{"compound": "C4H5N3O2", "space_group": "P1", "method": "r2SCAN+D3(BJ)", "a-axis lattice constant [Å]": 3.918, "cell parameter along the b axis [Å]": 5.652, "c-axis length [Å]": 6.061, "D_calc [g/cc]": 1.624, "mean nearest-neighbour distance [Å]": 1.171, "minimum first-shell distance around H [Å]": 1.079, "lab value": "a = 3.898, b = 5.723, c = 6.267 Å (single crystal, 104.8 K, single-crystal X-ray diffraction, on the paper's own axes)"}
{"compound": "ScCuPb", "space_group": "P-62m, #189", "system": "-1.6% biaxial strain in the (10-10) plane", "method": "r²SCAN", "average DOS within approximately ±0.2 eV of the Fermi level [states/eV per atom]": 0.170, "strain energy [meV atom⁻¹]": 5.200, "average in-plane stress (tensile positive) [GPa]": -2.480}
{"compound": "Cs2LiVI6", "space_group": "P-3m1, #164", "method": "vdW-DF2", "net magnetization [μ_B/atom]": 0.20}
{"compound": "WRu4", "space_group": "I4/m, #87", "system": "on the lattice of WAl4", "method": "MACE-MPA-0 (machine-learned potential)", "elastic modulus C44 [GPa]": 177.3, "Poisson's ratio (Voigt–Reuss–Hill average)": 0.319, "longitudinal sound velocity v_l (polycrystalline) [km/s]": 5.778, "polycrystalline shear wave velocity [km/s]": 2.977, "elastic Debye temperature θ_D [K]": 406.1}
{"compound": "Ga5NAs3Sb", "space_group": "R3m, #160", "method": "PET-OMat-S (machine-learned potential)", "G_VRH [GPa]": 15.19, "modulus of elasticity (Hill average) [GPa]": 41.93, "Poisson's ratio (Voigt–Reuss–Hill average)": 0.380, "theoretical Vickers hardness (H_v, empirical model) [GPa]": 2.294, "longitudinal sound velocity v_l (polycrystalline) [km/s]": 3.874, "polycrystalline shear wave velocity [km/s]": 1.704}
{"compound": "AlSiTaO6", "space_group": "P42nm", "method": "DD-r2SCANH", "calculated bandgap [eV]": 4.93}
{"compound": "Li2ReI6", "space_group": "P-31m, #162", "method": "PBEsol+SOC", "remark": "not the ground state", "maximum local spin moment [μB]": 2.082, "maximum absolute local orbital moment [μB]": 0.069}
{"compound": "Y3Co2Sn3", "space_group": "C2/m, #12", "system": "-1.5% biaxial strain in the (001) plane", "method": "MACE-MPA-0 (machine-learned potential)", "V/N [Å³ per atom]": 22.0}